First-principles data

Q: What does AM05 give for tetragonal Ag2CdGeS4 [No. 121]?
A: The ΔHf is -0.29 eV atom⁻¹.

Q: What does PET-OMAD-S+D3(BJ) (machine-learned potential) give for monoclinic C2H8IN [No. 12] (at 3 GPa) (remark: doubtful: it relaxed to a cell whose proportions differ from the given one's by over 8%)?
A: The lowest q = 0 optical phonon frequency ν_opt (minus sign if imaginary) is 33.03 1/cm.

Q: What does PBEsol give for tetragonal WAg5Zn4 [No. 123]?
A: The lowest q = 0 optical phonon frequency ν_opt (minus sign if imaginary) is 35.36 1/cm.

Q: What does rVV10 give for C8H6BrN3O2 [P-1] (+1.2% biaxial strain in the (001) plane)?
A: The V/N is 10.8 Å3/atom.
Experimentally, unstrained C8H6BrN3O2 (P-1) has a volume of 11.27 Å³/atom (298 K, diffraction).

Q: What does PBE give for hexagonal Mg3VAl9Si5 [No. 189]?
A: The largest on-site spin moment is 0.000 Bohr magnetons.

Q: What does HSE06+D3 give for monoclinic C6N6S3 [No. 4] (at 2 GPa)?
A: The electron effective mass m* is 1.22 m_0.

Q: What does PET-OMAD-S (machine-learned potential) give for NiSe2 [C2/m] (+2.4% biaxial strain in the (001) plane)?
A: The E_strain is 8.263 meV atom⁻¹ and the mean in-plane stress σ∥ (positive = tensile) is 3.161 GPa.

Task: estimate the PBEsol result for tetragonal Cu2AlGaSe4 [No. 82].
Answer: electron effective mass m* 0.07 m_0

Task: estimate the r²SCAN result for tetragonal TiCo3Al2 [No. 123].
Answer: net spin moment 0.22 μB per atom

Q: What does r²SCAN give for tetragonal GaAl4N2As3 [No. 119]?
A: The V/N is 16.8 Å3/atom.

Q: What does SevenNet-0 (machine-learned potential) give for monoclinic Cu2Cr2O7 [No. 12] (remark: doubtful: it relaxed to a cell whose proportions differ from the given one's by over 8%)?
A: The V/N is 14.0 Å3/atom.

Q: What does Stillinger-Weber (force field) give for orthorhombic Hg3ZnTe4 [No. 38]?
A: The total energy with respect to the I-42m-ordered phase is 4.000 meV atom⁻¹.

Q: What does PBEsol give for cubic MnCo2Al [No. 221]?
A: The V/N is 11.2 Å3/atom.

Task: estimate the rev-vdW-DF2 result for triclinic Nb2O5 [No. 2] (at 16 GPa).
Answer: mh* (harmonic average over directions) 1.025 m_0

Q: What does PBE0 give for GdNbO4 [C2/c] (+1% uniaxial strain along [010])?
A: The largest on-site spin moment is 6.939 Bohr magnetons.

Task: estimate the vdW-DF-cx result for trigonal NiPdAu7 [No. 162] (remark: doubtful: it includes the strain energy of another functional's geometry).
Answer: ΔHf 0.03 eV atom⁻¹

Task: estimate the PBEsol result for monoclinic Pb2Zr3O8 [No. 12].
Answer: V/N 15.6 Å3/atom

Task: estimate the HSE03 result for MnWP2 [P63/mmc].
Answer: net spin moment 0.67 μB per atom

Task: estimate the r²SCAN result for monoclinic NiSi [No. 5].
Answer: volumetric mass density 6.463 g/cm3, nearest-neighbor distance averaged over all atoms 2.352 Å, length of lattice vector a 5.003 Å, unit-cell parameter b 10.08 Å, unit cell dimension c 4.157 Å and β angle of the conventional unit cell 121.7 deg
Measurements on NiSi (B31 (MnP type), Pnma) find a density of 5.86 g/cm³.

Q: What does MN15 give for tetragonal SnMgS2 [No. 122]?
A: The computed bandgap energy is 2.30 eV.

Q: What does r²SCAN give for monoclinic BaAgN [No. 15] (-1.2% uniaxial strain along [010])?
A: The V/N is 22.7 Å3/atom.

Task: estimate the MS-PBEl result for orthorhombic TaWCo6 [No. 25] (remark: doubtful: it includes the strain energy of another functional's geometry).
Answer: ΔHf -0.11 eV atom⁻¹

Task: estimate the M11 result for tetragonal Li3VO4 [No. 139] (on the lattice of Li3NbO4).
Answer: computed bandgap energy 6.75 eV
Experiment gives unstrained Li3VO4 (Pmn21) an optical gap of 3.87 eV (single crystal, UV-visible transmission edge).

Task: estimate the LDA (VWN) result for tetragonal GdBi2O4Cl [No. 123] (-3% biaxial strain in the (001) plane).
Answer: largest on-site spin moment 6.893 Bohr magnetons

Task: estimate the PBEsol result for orthorhombic SnGaBO4 [No. 62] (remark: doubtful).
Answer: electron effective mass m* 0.79 m_0

Task: estimate the HSE06 result for tetragonal KBaTeF [No. 129].
Answer: computed minimum direct band gap 2.967 eV

Q: What does r²SCAN give for monoclinic CsKTi2O12I2 [No. 5] (+2.4% biaxial strain in the (001) plane, other dimensions held)?
A: The E_strain is 6.345 meV atom⁻¹ and the mean in-plane stress σ∥ (positive = tensile) is 2.800 GPa.

Q: What does PET-OMat-S (machine-learned potential) give for rhombohedral Mo2CoPtAl8 [No. 146] (-3% biaxial strain in the (10-10) plane)?
A: The V/N is 14.4 Å3/atom.

Task: estimate the LDA result for cubic Ti2MnFe [No. 221] (remark: doubtful).
Answer: incompressibility 219 GPa

Q: What does LDA give for C6H2Ga2Cl2O4 [P-1]?
A: The ΔHf is -0.76 eV atom⁻¹.

Q: What does r²SCAN give for rhombohedral Al5P2AsSb2 [No. 160]?
A: The ΔHf is -0.45 eV atom⁻¹.

Q: What does HSE06 give for tetragonal FeSbO4 [No. 109] (+1.2% biaxial strain in the (001) plane)?
A: The length of lattice vector a is 6.622 Å, the unit cell dimension c is 6.114 Å, the volumetric mass density is 5.985 g/cm3, the nearest-neighbor distance averaged over all atoms is 1.970 Å, the shortest Fe–neighbor distance in the first coordination shell is 1.980 Å and the longest Fe–neighbour distance in the first coordination sphere is 2.071 Å.
Experimentally, unstrained FeSbO4 (rutile, P42/mnm) has a density of 6 g/cm³ (powder).